Computed values

Compound; Space group; System; lab value; Method; Remark; V/N [Å³ per atom]
tetragonal LaAgO; P4/nmm, tetragonal; -; -; SevenNet-0 (machine-learned potential); -; 22
Mg2CdHgS2Se2; Pmm2; +1.5% biaxial strain in the (010) plane; -; LDA; -; 25
InBiO4; Cmcm; -; -; r2SCAN+rVV10; -; 15
ScZrNi4Ga2; P-6m2; -; -; PBEsol; -; 14
orthorhombic Zr2NbIr2; Immm, orthorhombic; -; -; PET-OMat-S (machine-learned potential); -; 19
rhombohedral platinum disulfide; R-3m, rhombohedral; -; PtS2 (P-3m1): volume 18.26 Å³/atom (diffraction); r2SCAN+D3(BJ); -; 19
monoclinic ordered Ba0.25Sr0.75AuSb; C2/m, monoclinic; -; -; BLYP; -; 32
cubic Mn2CoIn; F-43m, cubic; ε_biax = -0.5% in the (111) plane; -; CHGNet 0.3.0 (machine-learned potential); not the ground state; 14